First-principles data

MnFe4Si3 [Amm2], interstitial Br
functional: r²SCAN
interstitial bromine binding energy: -4.65 eV
relaxation volume of one Br interstitial: 19.9 Å3
Br-induced change in net cell magnetic moment (one atom added): -2.27 Bohr magnetons

In2PdSc [I4/mmm]
functional: r²SCAN
formation enthalpy: -0.6 eV atom⁻¹

Cs4F6Mn [R-3c]
functional: r2SCAN+U
formation enthalpy: -2.9 eV atom⁻¹

Mg2MnPd5 [Pbam]
functional: r²SCAN
theoretical density: 8.66 g/cm3
energy relative to the most stable decomposition products: 8 meV atom⁻¹
crystal binding energy relative to isolated atoms: 3.97 eV atom⁻¹
DOS at the Fermi level: 0.29 per eV per atom

InSbSe [P21/m]
functional: r2SCAN+rVV10
V/N: 31 Å³/atom

INa3O [P63/mmc]
functional: r2SCAN+rVV10
theoretical density: 3.38 g/cm3
energy relative to the most stable decomposition products: 11 meV atom⁻¹
crystal binding energy relative to isolated atoms: 2.97 eV atom⁻¹

Fe3Si2V [C2/m]
functional: r²SCAN
formation enthalpy: -0.3 eV atom⁻¹

CaO7P2V [P-1]
functional: r2SCAN+U
theoretical density: 3.43 g/cm3
energy relative to the most stable decomposition products: 0 meV atom⁻¹

In7Ir2La [I4/mmm], (105) facet
functional: r²SCAN
surface formation energy: 0.9 J m⁻²

tantalum trisulfide (TaS3) [C2/m]
functional: r2SCAN+D4
net spin moment: 0.0 μ_B/atom

AgCuAl2Te4 [I-4]
functional: r²SCAN
theoretical density: 5.27 g/cm3
energy relative to the most stable decomposition products: 7 meV atom⁻¹
crystal binding energy relative to isolated atoms: 3.30 eV atom⁻¹

aurihydrargyrumite (Au6Hg5)
functional: r²SCAN
V/N: 20 Å³/atom
experiment: volume 19.54 Å³/atom (diffraction)

Ag2BaIn2 [Pnma], (001) facet
functional: r²SCAN
work function Φ: 2.9 eV

LiSn2As3 [Cc]
functional: r2SCAN+rVV10
remark: with most of the surface rearranged
elongation of the equilibrium crystal shape: 1.05
Wulff shape flatness: 1.03
relative area of the most exposed facet family in the Wulff construction: 25 %
equilibrium morphology sphericity: 0.95

potassium triniobate (KNb3O8) [P21/m]
functional: r²SCAN
theoretical energy gap: 3.7 eV
experiment: KNb3O8 (Cmcm): band gap 3.7 eV (powder)

Ta3W2 [I4/mmm], (103) facet
functional: GGA-PBEsol
surface formation energy: 3.3 J m⁻²